DFT results

Within PBE+D3, Cu2O (space group Pn-3m) (-3% uniaxial strain along [111]) is found to have a volume of 13.2 Å³ per atom. As measured, unstrained Cu2O (Pn-3m) has a volume of 12.97 Å³/atom (diffraction).
Within SevenNet-l3i5 (machine-learned potential), rock-salt LiF is found to have a volume of 8.5 Å³ per atom. Measurements on LiF (Fm-3m) find a volume of 8.17 Å³/atom (diffraction).
ScNiAs (space group F-43m) was studied in WC, where its mean electron mass equals 1.04 electron masses.
1T-HfS2 (-0.5% biaxial strain in the (0001) plane) was studied in MACE-MPA-0+D3(BJ) (machine-learned potential), where its energy relative to the unstrained cell equals 0.618 meV/atom and its mean in-plane stress, positive in tension equals -0.932 GPa.
Within hybrid DFT (HSE06), MnTe (space group P63/mmc) (at 2 GPa) is found to have a largest spin moment on one atom of 4.224 μB. As measured, MnTe (P63/mmc) has an ordered moment of 4.62 μB (for Mn, at 2 K, by neutron diffraction, on a single crystal).
Mg5ZnO6 (space group C2/m) (-3% biaxial strain in the (001) plane) was studied in DFT (PBE), where its longest distance from Mg to its first shell of neighbours equals 2.117 Å and its strain normal to the (001) plane equals 1.558 %.
Within DFT (PBEsol), SiGe (space group Pm) (-2% uniaxial strain along [001]) is found to have a longest distance from Si to its first shell of neighbours of 2.414 Å and a mean transverse strain of 0.440 %.
Within PW91, Ni2CuAl3 (space group P4mm) is found to have a theoretical band gap of 0.00 eV.
A two-dimensional crystal of CdHgBr4 (+3.2% uniaxial strain in its plane, at right angles to a shortest lattice vector, other dimensions held) was studied in DFT (r2SCAN), where its theoretical smallest direct gap equals 2.610 eV.
HfO2 (space group Pca21) was studied in DFT (PBE) (remark: doubtful: it includes the strain energy of another functional's geometry), where its energy relative to the P21/c structure equals 23.63 meV/atom.
WC-type NbN (space group P-6m2) (-2.4% biaxial strain in the (0001) plane) was studied in RPBE (remark: without LO-TO splitting), where its top optical phonon equals 530 cm⁻¹.
Within AM05, NiB (space group Pnma) (remark: doubtful: it includes the strain energy of another functional's geometry) is found to have an energy of formation of -0.30 eV per atom. In experiments on NiB (Cmcm), the formation enthalpy is -0.2384 eV/atom (quoted from thermochemical reference data).
ZnAlC (space group F-43m) was studied in PBE+D3 (remark: without LO-TO splitting), where its top optical phonon equals 248 cm⁻¹.
PtAu (space group P-6m2) (+2.25% biaxial strain in the (0001) plane, other dimensions held) was studied in PET-OMAD-S (machine-learned potential), where its lowest optical phonon at the zone centre (negative if imaginary) equals 21.54 cm⁻¹.
Within DFT (r2SCAN), SnSi11 (space group P3m1) is found to have a density of 2.797 g/cm³, a mean distance to the nearest neighbour of 2.378 Å, a lattice constant a of 3.890 Å, a lattice constant c of 19.37 Å and a mean distance from the Sn site to its 4 nearest neighbours of 2.517 Å.
Within PET-MAD-S 1.6 (machine-learned potential), GeSi4C5 (space group P3m1) is found to have a volume of 10.7 Å³ per atom.
Within WC, Ti3AlB (space group Pm-3m) (-1.2% uniaxial strain along [110]) is found to have a density of states within about 0.2 eV of the Fermi level of 0.612 states/eV per atom.
Within PET-OMAD-S (machine-learned potential), V6SiAs (space group Pm-3) is found to have a shear modulus (Hill average) of 95.57 GPa, a Young's modulus (Hill average) of 244.9 GPa, an elastic constant C11 of 327.5 GPa, an elastic constant C12 of 116.0 GPa, an elastic constant C44 of 89.31 GPa and a Poisson's ratio (Hill average) of 0.281.
Within LAK, GaAl4P5 (space group Imm2) (+1% uniaxial strain along [010]) is found to have a mean electron mass of 0.37 electron masses.
Ga3PAsSb (space group Imm2) was studied in MACE-MPA-0 (machine-learned potential), where its energy of formation equals -0.28 eV per atom.
cubic SrTiO3 (space group Pm-3m) was studied in DFT (PBE), where its volume equals 12.3 Å³ per atom. In experiments on SrTiO3 (Pm-3m), the volume is 11.91 Å³/atom (diffraction).
Within DFT (PBEsol), MoRu2Al (space group Fm-3m) is found to have a bulk modulus of 266 GPa.
YVAs2 (space group P4/mmm) (-1.5% biaxial strain in the (001) plane) was studied in DFT (PBEsol), where its strain normal to the (001) plane equals 0.278 %.
Within DFT (PBE), ZrRuGe2Si2 (space group C2) (remark: doubtful: it includes the strain energy of another functional's geometry) is found to have an energy of formation of -0.25 eV per atom.
Mg5Cu2O7 (space group I4/mmm) was studied in DFT (PBE), where its theoretical band gap equals 0.00 eV.
MnFePd3Ni3 (space group P-4m2) (-2.4% biaxial strain in the (100) plane) was studied in DFT (PBEsol), where its net moment equals 1.20 μB per atom.
Within DFT (PBEsol), Ni4SiGe3 (space group Pm) (at 6 GPa) is found to have a theoretical band gap of 0.00 eV.
ScB7N8 (space group Cm) (+3% uniaxial strain along [010]) was studied in GFN1-xTB (tight binding), where its volume equals 9.2 Å³ per atom.
Within DFT (PBEsol), Pt4TeS3Se4 (space group P3m1) is found to have a lattice constant a of 7.443 Å, a lattice constant c of 4.917 Å, a density of 9.292 g/cm³ and a mean distance to the nearest neighbour of 2.461 Å.
ScInN2 (space group Pmn21) was studied in DFT-LDA, where its energy of formation equals -1.10 eV per atom.
TaNb5Mo6Al4 (space group C2) (+1.2% biaxial strain in the (001) plane) was studied in SevenNet-l3i5 (machine-learned potential), where its volume equals 16.8 Å³ per atom.
Within HSE06@PBE, W4S5Se3 (space group P3m1) (-1% biaxial strain in the (0001) plane) is found to have a theoretical smallest direct gap of 1.915 eV.